Computed values

Calculations on AuSe₂Tl (I-4m2) ((001)-plane biaxial strain: -0.5%) with optB88-vdW yield a calculated bandgap energy of 0.00 eV.
With HSE06@PBE, we obtain for AgBaF₃ (Pm-3m) a calculated direct gap E_g,dir of 3.891 eV.
Calculations on a nanosheet of MoSeTe with PBEsol (remark: doubtful: it includes the strain energy of another functional's geometry) yield a heat of formation of -0.43 eV/atom.
Calculations on N₂NbTa (P-3m1) ((0001)-plane biaxial strain: +2.4%) with PBE yield a N(E) within ~0.2 eV of E_F of 0.241 states/eV per atom, an energy difference ΔE with respect to the unstrained lattice of 26.58 meV atom⁻¹ and a ⟨σ_∥⟩ (tension positive) of 15.79 GPa.
Calculations on trigonal selenium (uniaxial [11-20] strain of +2%, laterally clamped) with GLLB-SC (remark: doubtful) yield a reciprocal of the direction-averaged inverse hole effective mass of 0.414 m0. Experiment gives unstrained Se (trigonal, P3121) a hole mass of 1.4 m_e (density-of-states).
Calculations on defect chalcopyrite cadmium gallium selenide ((001)-plane biaxial strain: -2%) with PET-OMat-S+D3(BJ) (machine-learned potential) yield a volume of 25.1 Å^3/atom. Experiment gives unstrained CdGa2Se4 (I-4) a volume of 25.28 Å³/atom (diffraction).
Calculations on Gd2GeSi (Amm2) with PET-OMat-S (machine-learned potential) yield a volume of 23.2 Å^3/atom.
Calculations on Hf₂KLaO₆ (Amm2) (starting from the monoclinic Cm structure) with PBE yield a calculated direct gap E_g,dir of 3.832 eV.
With PBEsol, we obtain for cubic tantalum monocarbide ((110)-plane biaxial strain: +0.75%) a volume of 11.0 Å^3/atom. When unstrained TaC (Fm-3m) is measured, the volume is 11.04 Å³/atom (diffraction).
Calculations on As₂GaIn₂P (P-4m2) with r²SCAN yield a calculated bandgap energy of 0.56 eV.
Calculations on SeTe₇W₄ (P3m1) with revTPSS yield a calculated direct gap E_g,dir of 0.644 eV.
Calculations on GaInO₃ (P6₃/mmc) with GW (G0W0@PBE) yield a calculated direct gap E_g,dir of 2.727 eV. In experiments on GaInO3 (β-Ga2O3 type, C2/m), the band gap is 3.3 eV (approximate).
Calculations on V2MoO6 (P21/c) with r²SCAN yield a net magnetization of 0.44 Bohr magnetons per atom.
With r²SCAN, we obtain for AgMo3 (R-3m) (remark: doubtful: it includes the strain energy of another functional's geometry) a heat of formation of 0.62 eV/atom.
Calculations on B₂LuRu₃ (P6/mmm) ((0001)-plane biaxial strain: +3%) with PET-OMat-S (machine-learned potential) yield a volume of 13.5 Å^3/atom. As measured, unstrained B2LuRu3 (P6/mmm) has a volume of 12.88 Å³/atom (diffraction).
Calculations on Cl₂Cs₂F₄Si (I4/mmm) with r²SCAN yield an average electron effective mass of 0.51 m0.
With PET-OMat-S (machine-learned potential), we obtain for LiZnN (P-43m) a B_0 of 99 GPa.
With PBE, we obtain for BiScO3 (R3c) (at 3 GPa) a calculated direct gap E_g,dir of 3.179 eV.
With revPBE, we obtain for NiRu (P4/mmm) a N(E) within ~0.2 eV of E_F of 1.432 states/eV per atom and an avg. Fermi velocity v_F of 3.638 10⁵ m/s.
With r²SCAN, we obtain for rock-salt magnesia (+2% uniaxial deformation along [111]) a reciprocal of the direction-averaged inverse hole effective mass of 0.893 m0.
Calculations on NbW2CN2 (C2) (+0.75% shear strain between [100] and [010]) with PBEsol yield a mean NN distance of 2.179 Å, a minimum first-shell distance around C of 2.174 Å and a maximum distance from C to its first-shell neighbors of 2.207 Å.
Calculations on Ba₆MnO₁₈Ti₅ (P3m1) with r²SCAN yield a calculated band gap on the k-point mesh, which may exceed the true gap (0 if below 0.1 eV) of 2.32 eV.
With PET-MAD-S 1.6 (machine-learned potential), we obtain for In2Ga2As3Sb (Pm) (+3% biaxial strain in the (001) plane) a volume of 28.1 Å^3/atom.
Calculations on rutile GeO2 (P42/mnm) (at 5 GPa) with r2SCAN+D3(BJ)-ATM yield a volume of 9.1 Å^3/atom. As measured, GeO2 (P42/mnm) at ambient pressure has a volume of 9.20 Å³/atom (diffraction).